Computed values

orthorhombic NiGe3S4 (Pmmm, #47) was studied in MS2, where its magnetic moment per atom equals 0.2 μB/atom.
monoclinic C3H9ClSi (P21/m, #11) (pressure: 8 GPa) was studied in r2SCAN+D3(BJ)-ATM, where its electron effective mass m* equals 1.11 m_e.
orthorhombic IrCo6Ni5 (Cmmm, #65) (uniaxial [001] strain of +1.5%) was studied in HISS, where its magnetic moment per atom equals 1.4 μB/atom.
monoclinic C7H4BrNSe (P21, #4) was studied in SevenNet-0+D3(BJ) (machine-learned potential), where its cell volume per atom equals 13 Å^3/atom.
Within MACE-MPA-0 (machine-learned potential), LaPt4Si (Cmmm) is found to have a K0 of 169 GPa.
Within LDA, rhombohedral Li2SiSO6 (R3, #146) is found to have a cell volume per atom of 8 Å^3/atom.
tetragonal MnCoP2 (P4/mmm, #123) (pressure: 6 GPa) was studied in r2SCAN, where its K0 equals 247 GPa.
orthorhombic GaAl5As6 (Pmm2, #25) (pressure: 0.5 GPa) was studied in PBEsol, where its ε(0) equals 12.
monoclinic ordered Sn0.5Ge0.5Se (C2, #5) was studied in PET-OMAD-S (machine-learned potential), where its formation enthalpy equals -0.3 eV/atom.
Within PBEsol, IrCo2 (P-3m1) is found to have a cell volume per atom of 12 Å^3/atom.
Within BLYP, cubic TaPt2 (Fd-3m, #227) (remark: doubtful: it includes the strain energy of another functional's geometry) is found to have a formation enthalpy of -0.2 eV/atom.
cubic In6Ga2N (Fm-3m, #225) (keeping the Sc6Ga2N lattice) was studied in LDA (remark: doubtful), where its density of electronic states g(E) within roughly 0.2 eV on either side of the Fermi level equals 0.289 states/eV per atom.
Within r2SCAN, monoclinic BaGe3Te4 (Pm, #6) is found to have a reciprocal of the direction-averaged inverse hole effective mass of 0.357 m_e.
Within r2SCAN+SOC, β-Mn2V2O7 (C2/m, #12) ((001) plane strained biaxially by -1.6%) is found to have a theoretical E_gap of 1.2 eV. As measured, unstrained Mn2V2O7 (beta, monoclinic thortveitite-like, C2/m) has a band gap of 1.75 eV (powder, UV-vis diffuse reflectance).
monoclinic Ca2CuGe2 (C2/m, #12) (uniaxial [100] strain of +0.5%) was studied in r2SCAN, where its density of electronic states g(E) within roughly 0.2 eV on either side of the Fermi level equals 0.302 states/eV per atom, its strain energy per atom equals 0.112 meV per atom and its σ (uniaxial, tension positive) equals 0.475 GPa.
trigonal Hf2ZrNbS8 (P3m1, #156) was studied in r2SCAN+D3(BJ), where its cell volume per atom equals 22 Å^3/atom.
Within PET-OMAD-S (machine-learned potential), monoclinic ordered AgScTe1.5Se0.5 (Pc, #7) (remark: without LO-TO splitting) is found to have a highest-frequency Γ mode without LO–TO splitting of 276 cm^-1.
SiGeS4 (P2221) was studied in HSE06, where its theoretical E_gap equals 4.0 eV.
orthorhombic NaO2Cl (Cmcm, #63) was studied in r2SCAN, where its electron effective mass m* equals 0.99 m_e.
K2NaBi (P63/mmc) was studied in BEEF-vdW, where its elastic tensor component C44 equals 7.06 GPa, its Poisson's ratio (Hill) equals 0.225, its longitudinal sound velocity vl (polycrystalline) equals 2.776 km s⁻¹, its transverse wave speed cT in a polycrystalline solid equals 1.653 km s⁻¹ and its θD from elastic constants equals 156.4 K.
Within r2SCAN+rVV10, rhombohedral Ta4Co7Ag (R-3m, #166) (uniaxial [1-100] strain of -3%) is found to have a density of electronic states g(E) within roughly 0.4 eV on either side of the Fermi level of 1.026 states/eV per atom, a spin polarization near the Fermi level of -1.09 % and a largest atomic spin magnetic moment of 1.671 μ_B.
orthorhombic MoP2 (Cmc21, #36) (pressure: 6 GPa) was studied in HSE06, where its cell volume per atom equals 14 Å^3/atom.
Within HSE06, trigonal MgCd2Zn3S6 (P3m1, #156) ((11-20) plane strained biaxially by +2%) is found to have a theoretical E_gap of 2.4 eV.
Within vdW-DF2, tetragonal La2FeGaC (P4/mmm, #123) is found to have a density of electronic states g(E) within roughly 0.2 eV on either side of the Fermi level of 0.777 states/eV per atom, a spin polarization near the Fermi level of -7.15 % and a largest atomic spin magnetic moment of 1.016 μ_B.
cubic PdPt3In4 (Im-3m, #229) (uniaxial [110] strain of -0.75%) was studied in HISS+SOC, where its theoretical E_gap equals 0.0 eV.
hexagonal Hf4B2GeZn (P-6m2, #187) was studied in r2SCAN+SOC, where its formation enthalpy equals -0.5 eV/atom.
Within HSE06, IrPtNi3Al5 (P4mm) (+2.4% biaxial strain in the (001) plane, other dimensions held) is found to have a density of electronic states g(E) within roughly 0.2 eV on either side of the Fermi level of 0.242 states/eV per atom.
Within PBEsol, Pb2Cd2STe3 (C2/m) is found to have a density of electronic states g(E) within roughly 0.2 eV on either side of the Fermi level of 0.101 states/eV per atom.
Cr6AlP (Pm-3) was studied in SevenNet-l3i5 (machine-learned potential), where its longitudinal sound velocity vl (polycrystalline) equals 7.434 km s⁻¹, its transverse wave speed cT in a polycrystalline solid equals 3.246 km s⁻¹ and its θD from elastic constants equals 482.6 K.
Within rVV10, triclinic C4H5N3O2 (P1, #1) (pressure: 4 GPa) is found to have a cell volume per atom of 8 Å^3/atom. In experiments on C4H5N3O2 (P1) at ambient pressure, the volume is 9.69 Å³/atom (105 K, diffraction).
Within PBEsol, NaBaAgGeS4 (I-4) is found to have a cell volume per atom of 24 Å^3/atom.
Within LDA, tetragonal SiH8 (I-4m2, #119) (pressure: 1 GPa) is found to have a cell volume per atom of 7 Å^3/atom.